r2SCAN predicts that SnGeSi₁₀ (No. 8) has an a of 14.57 angstrom, a b lattice parameter of 3.906 angstrom and a c-axis lattice parameter of 9.369 angstrom.
PBEsol gives a neutral Zr vacancy in rock-salt zirconium nitride (No. 225) (32-site supercell, μ_N at the N-rich limit) a ΔE_f of -0.3 eV.
HSE06@PBE gives the (010) surface of In2Ga2AlP5 (Cm) (4.0 Å film) an ionisation energy of 6.0 eV.
PBEsol gives luzonite-type InGa₃As₄ a calculated energy gap between occupied and unoccupied states of 0.043 eV.
PBEsol gives the (100) surface plane of FeSbAs (No. 31) (7.5 Å thick layer) (remark: doubtful) an electron work function of 4.5 eV.
PBE predicts that TiHfCN (No. 123) has an average volume per atom of 11 Å3/atom.
LDA predicts that substitutional Bi in silicon (site fraction 1/32) (remark: doubtful) has a net spin magnetic moment per cell of 0.000 μB and a maximum atom-resolved spin moment of 0.000 μB.
PBE predicts that the (010) surface plane of WMoGe₂Si₂ (No. 65) (4.0 Å thick layer) has a γ_surf of 1.7 J m⁻².
PBEsol gives Ga substituting for Ir in IrO2 (P42/mnm) (under +0.75% of biaxial strain in the (001) plane, 25% Ga) (remark: doubtful: the average over energy may be far from the value at the Fermi level itself, and can even change the other way) an average DOS within approximately ±0.4 eV of the Fermi level of 0.456 states/eV per atom.
PBE predicts that the (112̄0) surface plane of In₂Bi (No. 194) (11.0 Å thick layer) has an average nearest-neighbor distance of 3.245 angstrom, a distance between the top and bottom atomic planes of the slab of 8.395 angstrom and a minimum distance between any two atoms of 3.126 angstrom.
Experiment gives SiO2 (amorphous) an ionisation energy of 9.4 eV. PBE predicts that the (001) surface plane of low cristobalite (silica) (8.9 Å thick layer) has an ionisation energy of 8.1 eV.
Measurements on HfGeO4 (I41/a) find a volume of 10.34 Å³/atom (diffraction). LDA predicts that HfGeO4 (Cmmm) has an average volume per atom of 11 Å3/atom.
PBEsol predicts that CsKAgSbCl₆ (No. 216) (remark: doubtful: it includes the strain energy of another functional's geometry) has an energy relative to the composition-weighted average of Cs₂AgSbCl₆ and K₂AgSbCl₆ in their Fm3̄m forms of 0.393 meV/atom.
PBEsol+D3(BJ) predicts that α-lithium aluminate has a calculated lowest direct bandgap of 6.140 eV.
MACE-MPA-0 (machine-learned potential) gives neutral interstitial Y in A-type yttrium oxide (30-site supercell, μ_Y at the Y-rich limit) a ΔE_f of 4.5 eV.
PBE predicts that a Zr dopant on a Hf site in Hf₂Pd (No. 139) (doped with 25% zirconium) has an average DOS within approximately ±0.4 eV of the Fermi level of 0.682 states/eV per atom.
PBE predicts that a Sn dopant on a Zn site (site 2 of 3) in MgZn₃O₄ (No. 8) (site fraction 1/12) has an a of 12.17 angstrom, a b lattice parameter of 3.310 angstrom, a c-axis lattice parameter of 5.713 angstrom, an average distance from the dopant site to its 4 nearest neighbors of 2.215 angstrom and a ΔV_atom/V_atom of 3.184 %.
PBEsol predicts that a (11-20) film of strontium disilicide (thickness ~10 Å, Ca replacing the outermost Sr atoms) has an electron work function of 4.0 eV.
PBEsol predicts that a Na dopant on a Zr site in Hf₃ZrMo₂N₆ (No. 146) (site fraction 1/4) has an average DOS within approximately ±0.4 eV of the Fermi level of 0.436 states/eV per atom.
Experimentally, TiO2 (P42/mnm) has a volume of 10.41 Å³/atom (diffraction). SevenNet-0 (machine-learned potential) gives α-PbO2-type titanium dioxide an average volume per atom of 11 Å3/atom.
PBEsol gives a neutral Al vacancy in GaAlP₂ (No. 122) (32-atom simulation cell) (remark: doubtful) a net spin magnetic moment per cell of 0.164 μB and a maximum atom-resolved spin moment of 0.015 μB.
PBE gives LaYTaNbO₈ (No. 5) an average volume per atom of 13 Å3/atom.
PBE predicts that the (112̄0) surface plane of WSiC₂ (No. 160) (7.8 Å thick layer) has an electron work function of 4.6 eV.
PBEsol predicts that a Si dopant on a C site in CsY₂CAs (No. 99) (site fraction 1/6) has an a of 4.816 angstrom, a c-axis lattice parameter of 7.573 angstrom, an average distance from the dopant site to its 4 nearest neighbors of 2.817 angstrom and a ΔV_atom/V_atom of 4.533 %.
PBE predicts that Cd₂Zn₂S₃Se (No. 156) has an a of 4.047 angstrom and a c-axis lattice parameter of 13.45 angstrom.
Experiment gives Ga2O3 (monoclinic, C2/m) a formation enthalpy of -1089.1 kJ/mol, or -2.2576 eV/atom (298 K). BLYP gives alpha-gallium oxide (remark: doubtful: it includes the strain energy of another functional's geometry) a ΔH_f of -1.7 eV atom⁻¹.
HSE06 gives the (112̄0) surface plane of Pb₂STe (No. 166) (8.7 Å thick layer) a calculated band gap of 1.6 eV.
rSCAN gives a neutral Ge vacancy (next to 1 Ge and 3 Si) in Ge₃Si₅ (No. 38) (32-site supercell, μ_Ge at the Ge-rich limit) (remark: doubtful: it includes the strain energy of another functional's geometry) a ΔE_f of 3.7 eV.
MACE-MPA-0 (machine-learned potential) predicts that ZnAlGaSe4 (I-4) has an average volume per atom of 25 Å3/atom.
PBE gives a Ta dopant on a Zr site (site 2 of 2) in HfZr₃O₈ (No. 25) (site fraction 1/6) an a of 3.623 angstrom, a b lattice parameter of 7.221 angstrom, a c-axis lattice parameter of 5.262 angstrom, an average distance from the dopant site to its 4 nearest neighbors of 1.990 angstrom and a ΔV_atom/V_atom of -0.310 %.
rev-vdW-DF2 gives a sheet of WSeTe (No. 186) (1-layer-thick film) (remark: doubtful) an ionisation energy of 5.5 eV.
Experiment gives SnS (Pnma) a band gap of 1.08 eV (300 K, optical absorption). SCAN gives tin monosulfide (No. 62) (remark: doubtful: it relaxed to a cell whose proportions differ from the given one's by over 8%) a calculated band gap of 1.1 eV.